Computed values

Mo₂Se₂Te₄W [P3m1], biaxial ε∥ = +1%, (0001) plane by r2SCAN+rVV10 (remark: without LO-TO splitting) => top zone-centre optical mode 296 1/cm
SnGeSiO6 [P312] by r²SCAN (remark: without LO-TO splitting) => top zone-centre optical mode 785 1/cm
HfMgPtZn [F4̄3m], at 15 gigapascals by PBEsol+SOC (remark: without LO-TO splitting) => top zone-centre optical mode 315 1/cm
NbTaV₃ [Cm], at 12 gigapascals by PBEsol (remark: without LO-TO splitting) => top zone-centre optical mode 253 1/cm
AlCd₂NaSe₄ [I4̄], at 2 gigapascals by r²SCAN (remark: without LO-TO splitting) => top zone-centre optical mode 368 1/cm
Cd₃GaLa₄ [R3̄m] by PBEsol (remark: without LO-TO splitting) => top zone-centre optical mode 121 1/cm
B₂Ga₅InSb₈ [R3m], uniaxial strain ∥ [112̄0]: -3% by PBEsol (remark: without LO-TO splitting) => top zone-centre optical mode 537 1/cm
PPt₃Y [P4mm] by optB86b-vdW (remark: without LO-TO splitting) => top zone-centre optical mode 447 1/cm
C3BrN [P21/m] by PET-MAD-S 1.6+D3(BJ) (machine-learned potential) (remark: without LO-TO splitting) => top zone-centre optical mode 2299 1/cm
Pt2Mo-type VNi2 [Immm] by HSE12 (remark: without LO-TO splitting) => top zone-centre optical mode 287 1/cm
AlGaO₁₂W₂Y₂ [P3̄], in the unit cell of Sc₂AlGaW₂O₁₂ by r²SCAN (remark: without LO-TO splitting) => top zone-centre optical mode 921 1/cm
CuAu-ordered copper indium sulfide [P4̄m2], biaxial ε∥ = +1%, (100) plane by r²SCAN (remark: without LO-TO splitting) => top zone-centre optical mode 301 1/cm; vs observed: unstrained CuInS2 (I-42d): highest zone-centre phonon 328 cm⁻¹ (infrared spectroscopy)
NbRu₄TaTi₂ [P4/mmm] by PBEsol (remark: without LO-TO splitting) => top zone-centre optical mode 250 1/cm
ZnLa3O [Pm-3m] by PBEsol (remark: without LO-TO splitting) => top zone-centre optical mode 388 1/cm
O₈SSeTe₂ [Cm], (010) plane strained biaxially by +3%, remaining dimensions unchanged by PBEsol (remark: without LO-TO splitting) => top zone-centre optical mode 932 1/cm
zinc-blende MgSe [F-43m], -1.5% biaxial strain in the (001) plane by r²SCAN (remark: without LO-TO splitting) => top zone-centre optical mode 281 1/cm